At the r2SCAN level, LiFeP (Pnma) shows a V/N of 13.2 Å³/atom.

According to PBE, BaHfN<sub>2</sub> (I-42d) has a V/N of 19.5 Å³/atom.

At the r2SCANh level, barium tellurite (BaTeO<sub>3</sub>) (P2<sub>1</sub>/m) shows a V/N of 18.7 Å³/atom. Experiment gives it a volume of 18.76 Å³/atom (diffraction).

According to r2SCAN, RbRuO<sub>3</sub> (P-6m2) (spin-restricted) has a V/N of 16.1 Å³/atom.

At the r2SCAN+U level, CdMn2O4 (I41/a) shows a V/N of 12.0 Å³/atom.

According to r2SCAN+rVV10, lithium metaborate (LiBO<sub>2</sub>) (Aem2) has a V/N of 9.1 Å³/atom. When LiBO2 (P21/c) is measured, the volume is 9.26 Å³/atom (diffraction).

At the r2SCAN+rVV10 level, Gd<sub>8</sub>C<sub>8</sub>Br<sub>3</sub> (Pmm2) shows a V/N of 19.8 Å³/atom.

According to HSE06, Li2CO3 (P63/mcm) has a V/N of 8.1 Å³/atom. Measurements on Li2CO3 (C2/c) find a volume of 9.74 Å³/atom (diffraction).

According to r2SCAN+rVV10, NpSe<sub>3</sub> (Pm-3n) has a V/N of 20.7 Å³/atom.

At the HSE06 level, Ba<sub>2</sub>HfReO<sub>6</sub> (P4/mmm) shows a V/N of 13.8 Å³/atom.

At the HSE06+D3 level, RbPbF3 (R3c) shows a V/N of 20.2 Å³/atom.

At the HSE06 level, scandium oxyfluoride (ScOF) (I-4m2) shows a V/N of 14.0 Å³/atom. Experiment gives ScOF (P21/c) a volume of 11.46 Å³/atom (diffraction).

At the r2SCAN level, ScRh3B (P4/m) shows a V/N of 13.8 Å³/atom. In the lab, ScRh3B (Pm-3m) shows a volume of 13.56 Å³/atom (diffraction).

At the PBE level, Zr<sub>3</sub>FeB<sub>4</sub> (Pmmm) shows a V/N of 11.8 Å³/atom.

According to optB86b-vdW, RaGa<sub>2</sub>Cl<sub>8</sub> (P422) has a V/N of 32.7 Å³/atom.

According to r2SCAN+U, Sr2CoO4 (I4/mmm) has a V/N of 13.1 Å³/atom.